Calculated properties

zinc-blende AlAs, ε = +1% along [111], all other strain components zero by GW (G₀W₀@PBE) -> calculated energy band gap 2.00 eV; vs measured: unstrained AlAs (F-43m): band gap 2.16 eV
orthorhombic SrLaBi (Imm2) by PBEsol -> D(E) averaged from about 0.4 eV below to about 0.4 eV above EF 1.070 states/eV per atom, formation energy referenced to the I4/mmm phases of Sr2Bi and La2Bi 111.1 meV/atom
ZrNbC2 (P4/mmm), 1 + 1 superlattice by PBEsol -> volume per atom 11.8 Å3/atom
InGaO3 II, external pressure of 3 GPa by LDA -> calculated minimum direct energy gap 1.942 eV; vs measured: InGaO3 (β-Ga2O3 type, C2/m) at ambient pressure: band gap 3.3 eV (approximate)